DFT results

CoNi4Sc in F-43m, cubic
functional: r²SCAN
formation energy from the elements: -0.21 eV per atom

CaZnO2 in I41/amd
functional: HSE
net magnetization: 0.00 μB per atom

LiNa5O3 in P-3m1, trigonal
functional: HSE
theoretical bandgap: 3.70 eV

BaCoO6Si2 in Fdd2, orthorhombic
functional: r2SCAN+U
formation energy from the elements: -2.73 eV per atom

KLaSTe in R-3m, rhombohedral
functional: r2SCAN+rVV10
atomic volume: 33.2 Å³ per atom

BaCu2F8 in I422, tetragonal
functional: HSE
theoretical bandgap: 4.07 eV

Hg2GeSe4 in I-4
functional: r²SCAN
density ρ: 6.89 g/cc
energy relative to the most stable decomposition products: -9 meV per atom
atomisation energy per atom: 2.43 eV per atom
lab value: density 7.179 g/cm³ (tetragonal, low-temperature modification, calculated from X-ray cell)

HfO4Zr in I-4m2, tetragonal
functional: HSE
theoretical bandgap: 5.71 eV

F3Fe2O4P in P2_1, monoclinic
functional: GGA-PBE
density ρ: 2.29 g/cc
energy relative to the most stable decomposition products: 57 meV per atom
atomisation energy per atom: 4.85 eV per atom

Se4TiZr in P2/m, monoclinic
functional: HSE
theoretical bandgap: 0.40 eV

Ag2BaS4Sn in I222, orthorhombic
functional: r²SCAN
density ρ: 4.90 g/cc
energy relative to the most stable decomposition products: -44 meV per atom
atomisation energy per atom: 3.79 eV per atom
lab value: density 4.99 g/cm³ (orthorhombic, single crystal, X-ray density)

Cd2CsLiS3 in Pmm2, orthorhombic
functional: HSE
net magnetization: 0.00 μB per atom

O4WZn in F-43m, cubic
functional: HSE
formation energy from the elements: -1.98 eV per atom
lab value: O4WZn (P2/c): formation enthalpy -293 kcal/mol (298 K)

CaF6Si in R-3, rhombohedral
functional: G₀W₀@r2SCAN
smallest direct quasiparticle gap from G0W0 on top of r2SCAN: 13.14 eV
energy of the minimum direct gap above Eg in r²SCAN-based G₀W₀: 0.03 eV

AcNaS2 in R-3m, rhombohedral
functional: HSEsol
atomic volume: 26.7 Å³ per atom

As2CrCs2 in Ibam, orthorhombic
functional: r2SCAN+rVV10
remark: the magnetic order is undecided
net magnetization: 0.40 μB per atom

Zr8Fe2Al9 in P-6m2
functional: r²SCAN
formation energy from the elements: -0.49 eV per atom

Al3RuSm2 in P6_3/mmc, hexagonal, spin-unpolarized
functional: GGA-PBE
remark: 4f levels left out
theoretical bandgap: 0.00 eV

BaCdSi4S10 in I-4
functional: r2SCAN+rVV10
net magnetization: 0.00 μB per atom

eitelite C2MgNa2O6
functional: r2SCAN+rVV10
bulk modulus B0: 81 GPa
lab value: bulk modulus 68.6 GPa (single crystal, synchrotron single-crystal XRD in a diamond-anvil cell)

MnTe3Zr in R-3, rhombohedral
functional: r2SCAN+rVV10
atomic volume: 28.7 Å³ per atom

Cs2ZnSiO4 in Cmc21
functional: HSE
theoretical bandgap: 5.18 eV

Cs3FO4Se in P-43m, cubic
functional: HSE
theoretical bandgap: 6.03 eV

AgSe2Y in R-3m, rhombohedral
functional: HSEsol
formation energy from the elements: -1.40 eV per atom

O3TaTl in P4mm, tetragonal
functional: r²SCAN
atomic volume: 16.1 Å³ per atom

FeO6Pb2Ta in R3, rhombohedral
functional: r²SCAN
theoretical smallest direct band-gap energy Eg,dir: 2.07 eV

Cs6Pd2Pt in Cmcm, orthorhombic
functional: GGA-PBE
net magnetization: 0.00 μB per atom

rhombohedral LaGaO3 in R-3c, compare: mixture
functional: DFT-LDA
theoretical LDA band gap: 3.98 eV
lab value: LaGaO3 (orthorhombic perovskite, Pnma): band gap 4.4 eV

Cs2FeCuH6 in P-3m1
functional: r²SCAN
spin polarisation of the current along its most favourable direction: 0.0 %
maximum altermagnetic splitting ΔE_max: 0.00 eV
average altermagnetic spin splitting: 0.000 eV

F5ScZn in I4_1md, tetragonal
functional: GGA-PBE
formation energy from the elements: -3.19 eV per atom

Cr5MnAs2 in P-4m2, no spin
functional: GGA-PBE
atomic volume: 11.9 Å³ per atom

CsCu3K2P2 in R-3m, rhombohedral
functional: HSE
theoretical bandgap: 1.99 eV